DFT results

DFT-PBE gives monoclinic CoFe$_3$Ni$_8$ (#10) a mean density of states in a window of roughly ±0.4 eV centred on E$_F$ of 0.815 states/eV per atom, a spin polarization near the Fermi level of -56.08 % and a largest local spin magnetic moment μ$_{spin}$ of 2.896 Bohr magnetons.
DFT (LDA) predicts that monoclinic Ge$_3$Sb$_2$Se$_3$Te$_3$ (#12) ((001)-plane biaxial strain: +2.4%, cell clamped out of plane) has a mean density of states in a window of roughly ±0.4 eV centred on E$_F$ of 0.322 states/eV per atom, a strain energy per atom of 12.36 meV atom⁻¹ and an average in-plane normal stress (+ tensile, − compressive) of 2.888 GPa.
DFT-PBE gives rhombohedral CoNiSi$_4$ (#166) (+2% (10$\bar{1}$0) biaxial strain) a mean density of states in a window of roughly ±0.4 eV centred on E$_F$ of 0.238 states/eV per atom, a strain energy per atom of 8.715 meV atom⁻¹ and an average in-plane normal stress (+ tensile, − compressive) of 5.125 GPa.
DFT-PBE gives tetragonal S$_{10}$Ta$_3$V (#99) (in the Ta$_3$NbS$_{10}$ lattice) a mean density of states in a window of roughly ±0.4 eV centred on E$_F$ of 0.465 states/eV per atom, a spin polarization near the Fermi level of 28.61 % and a largest local spin magnetic moment μ$_{spin}$ of 1.038 Bohr magnetons.
DFT (LDA) predicts that trigonal MoSe$_8$TaW$_2$ (#156) has a mean density of states in a window of roughly ±0.4 eV centred on E$_F$ of 0.201 states/eV per atom.
DFT (LDA) predicts that hexagonal CoNb$_3$S$_6$ (#182) (-3% (0001) biaxial strain) has a mean density of states in a window of roughly ±0.4 eV centred on E$_F$ of 0.478 states/eV per atom.
DFT-r2SCAN gives hexagonal Mo$_3$N$_4$Ru (#186) (pressure: 5 GPa) a mean density of states in a window of roughly ±0.4 eV centred on E$_F$ of 0.335 states/eV per atom.
DFT-PBE predicts that cubic FeNi$_2$O$_4$ (#227) (-0.8% (001) biaxial strain) (remark: doubtful) has a mean density of states in a window of roughly ±0.4 eV centred on E$_F$ of 0.810 states/eV per atom, a strain energy per atom of 0.460 meV atom⁻¹ and an average in-plane normal stress (+ tensile, − compressive) of -1.060 GPa.
PBE+D3(BJ) gives monoclinic ordered Mo$_{0.25}$W$_{0.75}$Te$_2$ (#6) (-3.6% [100] uniaxial strain, lateral dimensions fixed) a mean density of states in a window of roughly ±0.4 eV centred on E$_F$ of 0.281 states/eV per atom, a strain energy per atom of 17.68 meV atom⁻¹ and an applied uniaxial stress (σ > 0 for tension) of -6.572 GPa.
DFT-PBEsol predicts that TaNBr (P3m1) (at 3 GPa) has a mean density of states in a window of roughly ±0.4 eV centred on E$_F$ of 0.405 states/eV per atom.
DFT (LDA) predicts that spinel Mg$_2$O$_4$V (↑↓↑↓ spin stacking of (001) planes) (remark: doubtful: the average over energy may be far from the value at the Fermi level itself, and can even change the other way) has a mean density of states in a window of roughly ±0.4 eV centred on E$_F$ of 0.383 states/eV per atom.
PBE+D3(BJ) predicts that trigonal HfS$_3$Se$_7$Ti$_4$ (#156) has a mean density of states in a window of roughly ±0.4 eV centred on E$_F$ of 0.276 states/eV per atom.
DFT (LDA) gives trigonal MoS$_8$TiW$_2$ (#156) (+1.5% uniaxial deformation along [11$\bar{2}$0]) a mean density of states in a window of roughly ±0.4 eV centred on E$_F$ of 0.141 states/eV per atom.
DFT-PBE gives orthorhombic ordered Hf$_{0.125}$Ti$_{0.875}$Si (#47) (-0.8% uniaxial deformation along [010]) a mean density of states in a window of roughly ±0.4 eV centred on E$_F$ of 0.585 states/eV per atom.
DFT-PBE gives cubic Al$_{12}$Mo (#204) a mean density of states in a window of roughly ±0.4 eV centred on E$_F$ of 0.317 states/eV per atom.
LDA (VWN) predicts that hexagonal Mg$_{14}$NaNb (#187) has a mean density of states in a window of roughly ±0.4 eV centred on E$_F$ of 0.549 states/eV per atom.
DFT-r2SCAN gives trigonal S$_3$SeTe$_4$Zr$_4$ (#156) a mean density of states in a window of roughly ±0.4 eV centred on E$_F$ of 0.177 states/eV per atom.
DFT-PBE predicts that NaSbSTe (Pmm2) (at 6 GPa) (remark: doubtful) has a mean density of states in a window of roughly ±0.4 eV centred on E$_F$ of 0.211 states/eV per atom.
vdW-DF-cx gives rhombohedral Co$_9$Ta$_2$W (#160) (+1.5% [0001] uniaxial strain, lateral dimensions fixed) a mean density of states in a window of roughly ±0.4 eV centred on E$_F$ of 1.018 states/eV per atom, a strain energy per atom of 4.296 meV atom⁻¹ and an applied uniaxial stress (σ > 0 for tension) of 7.747 GPa.
DFT (LDA) predicts that WMo2N3 (P-6m2) (-3% uniaxial strain along [0001]) has a mean density of states in a window of roughly ±0.4 eV centred on E$_F$ of 0.430 states/eV per atom.
DFT-PBEsol gives monoclinic N$_3$VW$_2$ (#12) a mean density of states in a window of roughly ±0.4 eV centred on E$_F$ of 0.625 states/eV per atom.
DFT-PBE predicts that PtMn (P4/mmm) (+4.5% shear strain between [100] and [001]) has a mean density of states in a window of roughly ±0.4 eV centred on E$_F$ of 0.548 states/eV per atom, a largest local spin magnetic moment μ$_{spin}$ of 3.518 Bohr magnetons, a strain energy per atom of 10.80 meV atom⁻¹ and a shear stress τ of 5.230 GPa. As measured, unstrained PtMn (P4/mmm) has an ordered moment of 4.3 μB (for Mn, at room temperature).
DFT-r2SCAN gives TiTa2Nb3N6 (P3m1) (-0.8% biaxial strain in the (0001) plane) a mean density of states in a window of roughly ±0.4 eV centred on E$_F$ of 0.277 states/eV per atom, a strain energy per atom of 3.494 meV atom⁻¹ and an average in-plane normal stress (+ tensile, − compressive) of -6.330 GPa.
DFT-PBE predicts that cubic LiMn$_2$S$_4$ (#227) (-0.75% uniaxial deformation along [110]) (remark: doubtful) has a mean density of states in a window of roughly ±0.4 eV centred on E$_F$ of 0.486 states/eV per atom and a spin polarization near the Fermi level of -67.44 %.